{"compound": "ReB2-type RuB2", "space_group": "P63/mmc", "system": "(10-10) surface, 10.0 Å film", "method": "v2-sregTM", "D(E) averaged from about 0.2 eV below to about 0.2 eV above E_F [states/eV per atom]": 0.367}
{"compound": "Pd2Ni6N", "system": "(111) film, about 8 Å thick (on the ordered crystal's own axes)", "method": "PBEsol+DMFT", "largest lasting magnetic moment of any d shell in the paramagnetic regime [μB]": 0.457, "max. instantaneous d moment [μB]": 1.071, "quasiparticle mass renormalisation": 2.201}
{"compound": "TiAu2Al", "space_group": "#225", "system": "Pt_Au center, 1 in every 16 substituted", "method": "PET-OMat-S (machine-learned potential)", "substitution energy E_sub [eV]": -1.0}
{"compound": "Ni3InAl2", "system": "(110)-cut slab, approximately 8 Å thick, indexed in the ordered unit cell, with Ga on the outermost Al sites", "method": "DFT (LDA)", "work function [eV]": 4.9}
{"compound": "ScPdAuAg", "space_group": "I-4m2", "system": "(100) surface, 8.0 Å film", "method": "DFT-HSE06", "work function [eV]": 4.1}
{"compound": "ScWO4", "space_group": "#65", "method": "DFT-PBEsol", "Debye characteristic temperature from elastic data [K]": 522.6}
{"compound": "WRu3Si2", "space_group": "#123", "method": "DFT (LDA)", "formation energy from the elements [eV/atom]": -0.5}
{"compound": "Cd3Zn2SeTe4", "space_group": "#119", "system": "(1 0 0) surface plane, 4.4 Å thin film", "method": "DFT-PBEsol", "E_vac − E_CBM [eV]": 3.7}
{"compound": "HfCu2Al", "space_group": "P63/mmc", "system": "(10-10) surface, 10.8 Å film", "method": "DFT-PBEsol", "γ_surf [J/m2]": 2.5}
{"compound": "Ti2NbSn", "space_group": "Fm-3m", "system": "As substituting for Sn, 1 in 8", "method": "r2SCAN+D3(BJ)", "D(E) averaged from about 0.4 eV below to about 0.4 eV above E_F [states/eV per atom]": 0.672}
{"compound": "Ta5C2N3", "space_group": "#8", "system": "Nb_Ta center (site 5 of 5), 1 in every 15 substituted", "method": "DFT-PBEsol", "substitution energy E_sub [eV]": 0.0}
{"compound": "MoSi2-type Ti2Pd", "space_group": "#139", "system": "Re_Ti center, 1 in every 18 substituted", "method": "DFT-r2SCAN", "substitution energy E_sub [eV]": 1.0}
{"compound": "SrMg5", "space_group": "#191", "system": "Pb_Mg center (6-fold site), 6.67% Pb substitution", "method": "DFT-PBEsol", "D(E) averaged from about 0.4 eV below to about 0.4 eV above E_F [states/eV per atom]": 0.516}
{"compound": "Pd2AgSn4", "space_group": "#166", "system": "(10-11) surface plane, 7.5 Å thin film", "method": "DFT-r2SCAN", "mean NN distance [Å]": 2.688, "geometric slab thickness excluding atomic radii [Å]": 5.657, "smallest interatomic separation [Å]": 2.625}
{"compound": "Y2Ni2Te", "space_group": "#187", "system": "(11-20) surface plane, 4.0 Å thin film", "method": "r2SCAN+rVV10", "γ_surf [J/m2]": 1.3}
{"compound": "SrMgZn2F8", "space_group": "#65", "method": "rVV10", "computed E_g^dir [eV]": 4.642}
{"compound": "NaIO3", "space_group": "#62", "system": "Va_Na (q = 0) center, pure-element reservoirs, 40-atom supercell", "method": "r2SCAN+D3(BJ)", "formation energy E_f [eV]": 5.6}
{"compound": "Sc4Te4Se", "space_group": "#12", "system": "(1 1 0) surface plane, 11.3 Å thin film", "method": "DFT (LDA)", "work function [eV]": 4.0}
{"compound": "PdZn3", "space_group": "C2/m", "system": "neutral N interstitial, 32-atom cell", "method": "WC", "D(E) averaged from about 0.4 eV below to about 0.4 eV above E_F [states/eV per atom]": 0.265}
{"compound": "CaCoCuGe2", "space_group": "#119", "system": "Ge_Co (q = 0) center, 25-atom supercell", "method": "DFT-HSE06", "remark": "doubtful: the cells may be in different spin or electronic states, so their differences needn't come from the stated change", "D(E) averaged from about 0.4 eV below to about 0.4 eV above E_F [states/eV per atom]": 0.231, "spin polarisation near the Fermi level [%]": 5.58, "net magnetic moment of the simulation cell (spin only) [μB]": 6.449, "largest local spin magnetic moment μ_spin [μB]": 1.709}
{"compound": "Ag2CdSiS3Se", "space_group": "#8", "system": "(0 1 0) surface plane, 7.8 Å thin film", "method": "DFT-PBEsol", "E_vac − E_CBM [eV]": 4.4}
{"compound": "Y3As2PO12", "space_group": "C222", "method": "DFT-r2SCAN", "cell volume per atom [Å^3/atom]": 22}
{"compound": "MnIrSn", "space_group": "#216", "method": "DFT-HSE06", "cell volume per atom [Å^3/atom]": 20, "observed": "volume = 19.69 Å³/atom (diffraction)"}
{"compound": "FePtCu2", "space_group": "I-4m2", "system": "neutral Fe-on-Cu antisite (site 1 of 2), 32-atom cell, from the pure elements", "method": "DFT-PBEsol", "formation energy E_f [eV]": 0.1}